{"compound": "monoclinic Ca₂TiSnO₆", "space_group": "#14", "method": "r2SCAN", "bulk modulus B [GPa]": 178}
{"compound": "tetragonal AgHg₂GaTe₄", "space_group": "#121", "method": "r2SCAN", "bulk modulus B [GPa]": 43}
{"compound": "orthorhombic CuS₂", "space_group": "#58", "method": "r²SCAN+rVV10", "bulk modulus B [GPa]": 92, "observed": "CuS2 (Pa-3): bulk modulus = 98.8 GPa (powder, X-ray diffraction to 7 GPa)"}
{"compound": "Hf2CuGe2", "space_group": "C2/m", "method": "r2SCAN", "bulk modulus B [GPa]": 149}
{"compound": "monoclinic Fe₄OF₆", "space_group": "#15", "method": "r²SCAN+U", "bulk modulus B [GPa]": 117}
{"compound": "Hf2Sb3Te", "space_group": "Cm", "method": "r2SCAN", "bulk modulus B [GPa]": 81}
{"compound": "pyrochlore Ho₂Sn₂O₇", "method": "r2SCAN", "bulk modulus B [GPa]": 191}
{"compound": "orthorhombic HoFeC₂", "space_group": "#38", "method": "r2SCAN", "bulk modulus B [GPa]": 162}
{"compound": "monoclinic CdIn₄As₄Se", "space_group": "#8", "method": "r²SCAN+rVV10", "bulk modulus B [GPa]": 58}
{"compound": "Sc2Ir6B", "space_group": "Fm-3m", "method": "PBEsol", "bulk modulus B [GPa]": 274}
{"compound": "rhombohedral CdAlSbS", "space_group": "#160", "method": "r²SCAN+rVV10", "bulk modulus B [GPa]": 57}
{"compound": "orthorhombic Ca₅TaN₅", "space_group": "#57", "method": "r2SCAN", "bulk modulus B [GPa]": 94}
{"compound": "tetragonal Ti₄TaN₅", "space_group": "#87", "method": "r2SCAN", "bulk modulus B [GPa]": 307}
{"compound": "CaGa2S4", "space_group": "Cccm", "method": "r²SCAN+rVV10", "bulk modulus B [GPa]": 47}
{"compound": "orthorhombic Ti₃Cu₄Ga₄", "space_group": "#71", "method": "r2SCAN", "bulk modulus B [GPa]": 134}
{"compound": "W2NiB2", "space_group": "Immm", "method": "r2SCAN", "bulk modulus B [GPa]": 348}
{"compound": "La2SnO5", "space_group": "C2/c", "method": "r²SCAN+rVV10", "bulk modulus B [GPa]": 65}
{"compound": "Cu(BrO3)2", "space_group": "P21", "method": "r²SCAN+U", "bulk modulus B [GPa]": 30}
{"compound": "rhombohedral Ta₃MnFe₈", "space_group": "#160", "method": "r2SCAN", "bulk modulus B [GPa]": 188}
{"compound": "monoclinic Cu₂CdGeSe₂S₂", "space_group": "#5", "method": "r2SCAN", "bulk modulus B [GPa]": 70}
{"compound": "RbO3", "space_group": "P21/c", "method": "r²SCAN+U", "bulk modulus B [GPa]": 19}
{"compound": "monoclinic In₂V₂O₇", "space_group": "#12", "method": "r²SCAN+U", "bulk modulus B [GPa]": 133}
{"compound": "orthorhombic LaAl", "space_group": "#63", "method": "r2SCAN", "bulk modulus B [GPa]": 55}
{"compound": "orthorhombic UMoO₅", "space_group": "#54", "method": "r²SCAN+U", "bulk modulus B [GPa]": 164}
{"compound": "cubic Sc₃SbTe₃", "space_group": "#221", "method": "r²SCAN+rVV10", "bulk modulus B [GPa]": 62}
{"compound": "orthorhombic Nd₃Mg₄In₄", "space_group": "#71", "method": "r²SCAN+rVV10", "bulk modulus B [GPa]": 55}
{"compound": "monoclinic Zr₄Co₂In₅", "space_group": "#10", "method": "r²SCAN+rVV10", "bulk modulus B [GPa]": 104}
{"compound": "cubic Mg₆VO₈", "space_group": "#225", "method": "r2SCAN", "bulk modulus B [GPa]": 150}
{"compound": "MnPd2Ag", "space_group": "I4/mmm", "method": "r2SCAN", "bulk modulus B [GPa]": 140}
{"compound": "orthorhombic GeSe", "space_group": "#63", "method": "r²SCAN+D4", "bulk modulus B [GPa]": 26, "observed": "GeSe (Pnma): bulk modulus = 37.9 GPa"}
{"compound": "tetragonal Cs₂CdGeTe₄", "space_group": "#121", "method": "r²SCAN+rVV10", "bulk modulus B [GPa]": 19}
{"compound": "rhombohedral Zr₂Mn₃Ni", "space_group": "#166", "method": "r2SCAN", "bulk modulus B [GPa]": 109}